According to PW91, ZrCrN2 (P4/mmm) (on the lattice of ZrTiN2) has a net moment of 0.72 μB/atom.

According to GGA-PBE, Co₃Mn (P6̄m2) has a net moment of 0.92 μB/atom. When Co0.75Mn0.25 (alloy, Fm-3m) is measured, the saturation moment per atom is 0.5 μB (magnetisation).

At the GGA-PBE level, VTi₃O₈ (Cm) (biaxially strained by +0.5% in the (001) plane) shows a net moment of 0.08 μB/atom.

According to RPBE, Ti₂CoMgO₆ (R3) (uniaxially strained by +1.2% along [11̄00]) has a net moment of 0.30 μB/atom.

At the r2SCAN+rVV10 level, ReMoTe₄ (P6̄m2) shows a net moment of 0.16 μB/atom.

At the GGA-PBEsol level, Pb₂Fe₂LaCe (P4mm) (remark: doubtful) shows a net moment of 0.49 μB/atom.

At the revPBE level, CrNbVN3 (P-62m) shows a net moment of 0.19 μB/atom.

According to GGA-PBE, NbRuSr₂O₆ (P4/mmm) (uniaxially strained by +2% along [110]) has a net moment of 0.12 μB/atom.

According to GGA-PBE, NiCoW₂ (P4/mmm) (remark: not the ground state) has a net moment of 0.15 μB/atom.

At the GGA-PBE level, Sc3CoGe3 (Pnma) shows a net moment of 0.00 μB/atom.

At the r²SCAN level, FeCoPdNi (Pmmm) (+3.6% shear strain between [001] and [100]) shows a net moment of 1.45 μB/atom. Experiment gives unstrained Fe0.25Co0.25Ni0.25Pd0.25 (alloy, Fm-3m) a saturation moment per atom of 1.458 μB (50 K, isothermal magnetization curve).

At the r²SCAN level, lithium iron(III) oxide (C2/m) shows a net moment of 0.00 μB/atom.

According to PBE+U, cobalt titanate (R3̄) has a net moment of 0.00 μB/atom.

According to GGA-PBE, AgIr (R3̄m) has a net moment of 0.21 μB/atom.

At the PW91 level, MnSb2FeO6 (R3) shows a net moment of 0.10 μB/atom.

At the PBE+U level, Eu3Ni4Al4 (I-43m) shows a net moment of 1.94 μB/atom.

At the GGA-PBEsol level, WFe₇ (Im3̄m) ([110], [001] shear strain component = +1.5%) shows a net moment of 1.73 μB/atom.

According to r²SCAN, 6H-perovskite Ir₂FeBa₃O₉ has a net moment of 0.00 μB/atom.

According to GGA-PBE, Co₂Fe₂N (P4/mmm) (biaxially strained by -1.2% in the (001) plane) has a net moment of 1.55 μB/atom.

At the GGA-PBEsol level, InFeO₃ (R32) (at p = 4 GPa) shows a net moment of 0.00 μB/atom.

At the GGA-PBE level, Fe₂CuAuP₂ (P4̄m2) (at the lattice parameters of AuCuFe₂As₂) shows a net moment of 0.75 μB/atom.

At the DFT-LDA level, WReS₃Se (P3m1) shows a net moment of 0.07 μB/atom.

According to DFT-LDA, Bi₂MnTe₄ (R3̄m) (uniaxially strained by -1.5% along [112̄0]) has a net moment of 0.71 μB/atom.

According to GGA-PBEsol, FeMnIn₂O₆ (P6̄m2) (biaxially strained by +3% in the (0001) plane) has a net moment of 0.85 μB/atom.